Calculated properties

We ran GGA-PBE on Sn2Ge3Si3 (Cm, no. 8) (uniaxial strain ∥ [001]: +1.6%) and found that its volume per atom is 25.5 Å³ per atom.
We ran PBE+U on AlV2Sr3O9 (Cm, no. 8) and found that its volume per atom is 11.7 Å³ per atom.
We ran CHGNet 0.3.0+D3(BJ) (machine-learned potential) on Zn3Cd2S3Te2 (R3m, no. 160) (-1% (11-20) biaxial strain) and found that its volume per atom is 24.8 Å³ per atom.
When GeTiO4 (F-43m, no. 216) (-4.5% (001) biaxial strain) is calculated with GGA-PBE, the volume per atom is 22.5 Å³ per atom.
When Ba6SiGeO10 (I-42m) (+1% biaxial strain in the (110) plane) is calculated with GGA-PBEsol, the volume per atom is 17.0 Å³ per atom.
We ran PET-OMat-S (machine-learned potential) on Sn2GeSi (R3m, no. 160) and found that its volume per atom is 29.0 Å³ per atom.
We ran rigid-ion Morse (force field) on ilmenite-type SnMgO3 (R-3, no. 148) and found that its volume per atom is 11.5 Å³ per atom.
When unstrained SiO2 (P3221) is measured, the volume is 12.54 Å³/atom (diffraction). When α-quartz SiO2 (P3221) (-1% biaxial strain in the (0001) plane) is calculated with GGA-PBEsol, the volume per atom is 12.7 Å³ per atom.